DFT results

Task: estimate the the study of adsorption in BEEF-vdW (on RPBE's structures) result for the (0 1 0) surface plane of BMoSi (#63) (slab: large).
Answer: BEEF-vdW error estimate for E_ads(H) 0.08 eV

Task: estimate the r2SCAN meta-GGA result for the (11-2) surface of ScTi5N4 (C2/m).
Answer: electron work function 3.25 eV

Q: What does r²SCAN+rVV10 give for Ge3Si (#115)?
A: The calculated band gap E_g is 0.57 eV.

Task: estimate the RPBE result for the (1 0 0) surface plane of rock salt NiO.
Answer: DFT-RPBE adsorption energy E_ads of O 1.18 eV, DFT-RPBE adsorption energy E_ads of Cl -0.67 eV and difference in energy of adsorption (O minus Cl) at the GGA-RPBE level 1.85 eV

Task: estimate the r²SCAN+rVV10 result for Ba3Sn2 (#127) (remark: the magnetic order is undecided).
Answer: total magnetic moment per atom 0.09 μ_B/atom

Task: estimate the HSE06 hybrid DFT result for HgMgSe4Zn2 (#121).
Answer: calculated minimum direct energy gap 1.93 eV

Task: estimate the r2SCAN meta-GGA result for V2MnSi6 (C222) (remark: the magnetic order is undecided).
Answer: largest local moment 1.19 μ_B, magnetization 0.10 T, modulus of the electron spin polarization P(E_F) 83 % and lowest energy among non-FM spin configurations, referenced to FM 21 meV per magnetic atom

Q: What does HSE06 hybrid DFT give for Al3CdCr4Mg4S16 (#10)?
A: The enthalpy of formation is -1.17 eV per atom.

Task: estimate the r2SCAN meta-GGA result for P2S6Sr2 (#14).
Answer: volume per atom 24.2 Å³/atom

Task: estimate the r2SCAN meta-GGA result for LiMn2Ni9 (#123).
Answer: volume per atom 10.9 Å³/atom

Task: estimate the r2SCAN meta-GGA result for AlGaO3 (#155).
Answer: calculated band gap E_g 4.96 eV
In the lab, AlGaO3 (alloy, R-3c) shows a band gap of 6.45 eV (film, XPS energy-loss onset).

Task: estimate the r²SCAN+rVV10 result for In4Sb2Se9 (#11).
Answer: volume per atom 27.1 Å³/atom

Q: What does r2SCAN meta-GGA give for the (1 1 7) surface plane of B10Rh14Sr5 (#69)?
A: The γ_surf is 1.69 J/m^2.

Q: What does r²SCAN, against HSE06's band edges give for a lithium dopant on a scandium site in S3Sc2 (#70)?
A: The acceptor energy level E_A measured from the top of the valence band is 0.66 eV and the energy separation between the deepest defect level and the nearest band edge is 0.66 eV.

Task: estimate the r2SCAN meta-GGA result for open-framework Si (Si24).
Answer: volume per atom 21.7 Å³/atom
Measurements on Si (Fd-3m) find a volume of 20.02 Å³/atom (298 K, diffraction).

Q: What does r²SCAN+U give for Cr3Li4Nb2O16Ti3 (#8)?
A: The enthalpy of formation is -2.77 eV per atom.

Task: estimate the r2SCAN meta-GGA result for AsKMgO4 (#33).
Answer: mass density 3.03 g/cm³, decomposition energy (negative if stable) 38 meV atom⁻¹ and cohesive energy of the solid 4.52 eV per atom

Task: estimate the r2SCAN meta-GGA result for Cu3GeNi4O48V16 (#5).
Answer: elastic shear modulus 31 GPa and modulus of elasticity in tension 82 GPa

Q: What does r²SCAN+rVV10 give for GdV3O9 (P21/m)?
A: The total magnetic moment per atom is 0.00 μ_B/atom.

Q: What does r2SCAN meta-GGA give for the (1 3 0) surface plane of Hf3N5Th (#63)?
A: The electron work function is 1.72 eV.

Q: What does r2SCAN meta-GGA give for NaCl-type CTh?
A: The enthalpy of formation is -0.41 eV per atom.
Experiment gives it a formation enthalpy of -29.6 kcal/mol (single crystal, 298 K).

Q: What does r2SCAN meta-GGA give for Zr5Sn4 (P63/mcm)?
A: The elastic shear modulus is 69 GPa and the modulus of elasticity in tension is 171 GPa.

Task: estimate the HSE06+D3 result for CdCs2Te2 (#72).
Answer: volume per atom 42.8 Å³/atom

Q: What does r²SCAN+rVV10 give for BaZnIn (Pnma)?
A: The average surface energy γ_avg of the Wulff particle is 0.65 J/m^2, the relative area of the most exposed facet family in the Wulff construction is 54 %, the equilibrium crystal shape (ECS) flatness is 1.08, the elongation of the equilibrium morphology is 1.23, the equilibrium morphology sphericity is 0.90 and the ΔE_f (5 nm particle) is -0.273 eV per atom.

Task: estimate the r²SCAN+rVV10 result for the (10-17) surface of BaCu2Ga (R-3m).
Answer: γ_surf 1.01 J/m^2

Task: estimate the r2SCAN meta-GGA result for HfZr4N6 (C2/m) (rich: N).
Answer: surface energy γ of the lowest-energy face in its most stable termination at the nitrogen-rich limit 1.32 J/m^2 and work function Φ for the most stable facet and termination at the N-rich limit 2.55 eV

Task: estimate the r²SCANh result for O40SiSr24Ti7 (#119).
Answer: volume per atom 14.9 Å³/atom

Q: What does an estimate of Ce³⁺'s light (r²SCAN+U ΔSCF and a learned potential's force constants, scaled to measurement) give for NaO7P2Y (#11) (remark: in a strongly distorted host)?
A: The estimated Ce³⁺ 5d–4f photoluminescence (PL) energy is 3.83 eV.

Task: estimate the HSE06 hybrid DFT result for GeNa3Se3 (#14).
Answer: calculated minimum direct energy gap 2.94 eV and calculated band gap including spin-orbit coupling 2.87 eV

Task: estimate the HSE06 hybrid DFT result for rhombohedral Bi2Te3 (R-3m).
Answer: calculated band gap E_g 0.85 eV
Experimentally, it has a band gap of 0.13 eV (rhombohedral tetradymite, earlier experiments).

Q: What does r²SCAN+rVV10 give for MnGa2O4 (Fd-3m)?
A: The bulk modulus is 190 GPa.

Q: What does r2SCAN meta-GGA give for CuF5Rb2 (#62)?
A: The mass density is 4.34 g/cm³, the decomposition energy (negative if stable) is -33 meV atom⁻¹ and the cohesive energy of the solid is 3.68 eV per atom.